First-principles data

| compound | space group | theory | calculated band gap [eV] | lab value |
|---|---|---|---|---|
| CuIn2PS2 | I-4m2 | HSE06 | 1.01 | - |
| Mg18Hg17ZnS36 | #5 | r2SCANh | 2.15 | - |
| CaB4O6F2 | #2 | HSE06 | 7.73 | - |
| wurtz-stannite Ag2CdSiS4 | - | r2SCAN+rVV10 | 1.50 | band gap = 2.56 eV (powder, diffuse reflectance) |
| Ba24Cr7TeO48 | #8 | HSE06 | 1.88 | - |
| MgCdTe2 | #160 | HSE06 | 2.22 | - |
| BiIrSe | P213 | HSE06+D3 | 1.36 | - |
| Y8MnSc23O48 | #1 | HSE06 | 3.23 | - |
| Bi3O4Cl | #15 | r2SCAN | 3.00 | band gap = 3.16 eV (powder, optical absorption edge) |
| NaAlSiO4 | #198 | DD-RSH-CAM | 9.64 | - |
| Hg3Al2Se6 | #146 | r2SCAN | 0.99 | - |
| Ba3In2Sn3 | #63 | PBEsol | 0.00 | - |
| BiAl(BO3)2 | C2 | DD-r2SCANH with spin-orbit coupling | 6.90 | - |
| TaW7 | #166 | r2SCAN | 0.00 | - |
| Bi7V8ReO32 | #1 | HSE06 | 1.66 | - |
| Ca4RhZn | #15 | r2SCAN | 0.00 | - |
| AgHg2BS4 | #31 | G0W0 with spin-orbit coupling | 1.63 | - |
| WFe15P64 | #1 | r2SCANh | 1.02 | - |
| lithium zinc thiophosphate (LiZnPS4) | #82 | HSE06 | 3.80 | optical gap = 3.38 eV (at an unstated temperature) |
| K2GeBr4Cl2 | #139 | r2SCAN+rVV10 | 1.08 | - |
| CuInTeS | #9 | HSE06+D3 | 1.26 | - |
| skutterudite BaPt4Ge12 | - | r2SCAN+rVV10 | 0.00 | band gap = 0 eV (a metal, no gap) |
| Al7ZrTa16O48 | #69 | r2SCAN | 0.00 | - |
| Ti5Nb2O14 | #136 | HSE06 | 0.08 | - |